DFT results

| Compound | Space group | System | Method | Remark | Result | experiment |
|---|---|---|---|---|---|---|
| InGaS2 | I222, orthorhombic | - | GGA-PBEsol | - | volumetric mass density 4.682 g cm⁻³; average nearest-neighbor distance 2.542 Å; length of lattice vector a 6.271 Å; length of lattice vector b 7.477 Å; c 7.524 Å; mean distance between the sulfur site and the 2 closest atoms 2.401 Å | - |
| WSTe | P3m1, trigonal | - | rVV10 | - | lowest optical phonon frequency at Γ (imaginary shown as negative) 105.8 1/cm | - |
| Hf3Ni4Ge4 | Immm | - | GGA-PBE | - | length of lattice vector a 3.912 Å; length of lattice vector b 6.513 Å; c 12.92 Å | - |
| LiTaF3 | P63/mmc | -2.4% uniaxial strain along [1-100] | r²SCAN | - | electronic DOS in a window of about ±0.2 eV centered on the Fermi energy 0.959 states/eV per atom; strain energy E_s -0.018 meV/atom; uniaxial stress σ (positive in tension) -0.021 GPa | - |
| HfSe | P-6m2, hexagonal | - | r²SCAN | - | lowest optical phonon frequency at Γ (imaginary shown as negative) 209.7 1/cm | - |
| TaNbC | P3m1, trigonal | - | r²SCAN | - | length of lattice vector a 3.123 Å; c 14.89 Å; volumetric mass density 11.32 g cm⁻³; average nearest-neighbor distance 2.192 Å; minimum first-shell distance around Nb 2.201 Å; maximum first-shell Nb–neighbour separation r_max 2.202 Å | - |
| Ga4SbAs2P | P-42m | - | r²SCAN | - | calculated direct band gap 0.546 eV | - |
| zinc-blende AlP | F-43m, cubic | - | GGA-PBE | - | calculated bandgap energy 1.59 eV | band gap 2.45 eV (300 K) |
| Si2CO6 | C2, monoclinic | at 2.5 GPa | HSE06@PBE | - | calculated direct band gap 8.576 eV | - |
| Zr2Co2PSb | R3m, rhombohedral | - | GGA-PBEsol | - | V/N 16.6 Å³ per atom | - |
| SnGe2SiO8 | Immm, orthorhombic | - | GGA-PBEsol | - | V/N 9.7 Å³ per atom | - |
| W3Nb2 | Fmmm, orthorhombic | - | PET-OMAD-S (machine-learned potential) | - | V/N 16.4 Å³ per atom | - |
| CaZrO3 | Cm, monoclinic | - | GGA-PBE | - | average electron effective mass 1.19 mₑ | - |
| InBN2 | R3, rhombohedral | at 2.5 GPa | r2SCAN+D3(BJ) | - | length of lattice vector a 5.093 Å; c 19.00 Å; volumetric mass density 5.379 g cm⁻³; average nearest-neighbor distance 1.625 Å; minimum first-shell distance around N 1.410 Å; maximum first-shell N–neighbour separation r_max 1.543 Å | - |
| InAl2N3 | P63mc, hexagonal | +2.25% shear strain between [1-100] and [0001] | GGA-PBEsol | - | calculated direct band gap 1.258 eV | - |
| Ni2STe | R3m | -3.6% biaxial strain in the (0001) plane | PBE+D3(BJ) | - | lattice strain Δd/d_0 of the (0001) planes 5.322 % | - |
| PtCu2Al3 | P4/mmm, tetragonal | - | GGA-PBEsol | - | V/N 13.5 Å³ per atom | - |
| Hf8Al4CN3 | P-3m1, trigonal | - | GGA-PBEsol | - | V/N 15.6 Å³ per atom | - |
| Co8SiGe3 | P-6m2 | at 5 GPa | LAK | - | electronic DOS in a window of about ±0.4 eV centered on the Fermi energy 0.844 states/eV per atom | - |
| ScYAl2O6 | R3 | - | MACE-MPA-0 (machine-learned potential) | - | C44 82.41 GPa; Poisson's ratio ν_H in the Hill approximation 0.302; v_L (polycrystal) 8.109 km s⁻¹; speed of sound (shear waves, polycrystal) 4.315 km s⁻¹; θ_D from elastic constants 647.9 K | - |
| rock-salt ZrN | - | - | DFT-LDA | - | V/N 11.5 Å³ per atom | volume 11.99 Å³/atom (diffraction) |
| wurtzite GaAs | - | +1.5% biaxial strain in the (0001) plane | PBE+D3(BJ) | without LO-TO splitting | ω_max(Γ) 255 1/cm | GaAs (P63mc): highest zone-centre phonon 267 cm⁻¹ (nanostructure, Raman scattering at room temperature) |
| Ti4CoNiCu2 | P4mm | - | SevenNet-l3i5 (machine-learned potential) | - | V/N 14.1 Å³ per atom | - |
| NaV7O12 | R-3, rhombohedral | - | PBE+U | - | magnetic moment per atom 0.60 μ_B/atom | - |
| 2H-SiC | P63mc | - | GGA-PBEsol | - | v_L (polycrystal) 12.07 km s⁻¹; speed of sound (shear waves, polycrystal) 7.580 km s⁻¹; θ_D from elastic constants 1140 K | SiC (3C, F-43m): Debye temperature 1200 K (quoted as acoustic-phonon Debye temperature, approximate); SiC (phase not stated): longitudinal speed of sound 11.99 km/s (ceramic, armour-grade tile, density 3.152 g/cm3, ultrasonic), transverse speed of sound 7.27 km/s (approximate) |
| Ag5CuSn6 | P-3m1, trigonal | - | vdW-DF-cx | - | electronic DOS in a window of about ±0.4 eV centered on the Fermi energy 0.358 states/eV per atom | - |
| WMoN2 | P-3m1, trigonal | - | PET-OMat-S (machine-learned potential) | - | bulk modulus B 350 GPa | - |
| LiYPCl | R3m, rhombohedral | +1.5% biaxial strain in the (0001) plane | HSE06@PBE | - | calculated direct band gap 3.273 eV | - |
| Mg2ScNbO6 | Pmm2, orthorhombic | - | GGA-PBE | doubtful: it includes the strain energy of another functional's geometry | E_form -2.66 eV atom⁻¹ | - |
| rutile TiO2 | P42/mnm | +0.5% biaxial strain in the (001) plane | GGA-PBEsol | - | strain energy E_s 0.566 meV/atom; average of the two in-plane principal stresses (tension taken as positive) 1.805 GPa | - |
| ZnSiN2 | R3m, rhombohedral | - | WC+SOC | - | hole conductivity effective mass (directional harmonic mean) 0.579 mₑ | - |
| D022 NbPd3 | I4/mmm, tetragonal | +1.6% biaxial strain in the (100) plane | vdW-DF-C09 | - | electronic DOS in a window of about ±0.2 eV centered on the Fermi energy 0.491 states/eV per atom; mean magnitude of the group velocity on the Fermi surface 4.524 10⁵ m/s | - |